{"compound": "WSnTe4", "space_group": "P-6m2", "method": "rev-vdW-DF2", "volume per atom [Å3/atom]": 28.1}
{"compound": "YCdSn2", "space_group": "Amm2", "method": "DFT-PBE", "volume per atom [Å3/atom]": 27.8}
{"compound": "GaAlNAs", "space_group": "Pmc21", "method": "DFT-PBEsol", "volume per atom [Å3/atom]": 16.0}
{"compound": "Cd2SbCl", "space_group": "P3m1", "method": "DFT-PBE", "volume per atom [Å3/atom]": 34.3}
{"compound": "ordered LiTa0.5Nb0.5O3", "space_group": "R3", "system": "-1.5% biaxial strain in the (0001) plane", "method": "DFT-PBEsol", "volume per atom [Å3/atom]": 10.8}
{"compound": "ordered Ba0.5Ca0.5HfO3", "space_group": "I4mm", "method": "DFT (LDA)", "volume per atom [Å3/atom]": 13.7}
{"compound": "Mn2FeCo", "space_group": "Pmm2", "method": "MEAM (force field)", "volume per atom [Å3/atom]": 11.8}
{"compound": "B19 WIr", "expt.": "volume = 14.78 Å³/atom (diffraction)", "method": "DFT-PBE", "volume per atom [Å3/atom]": 15.1}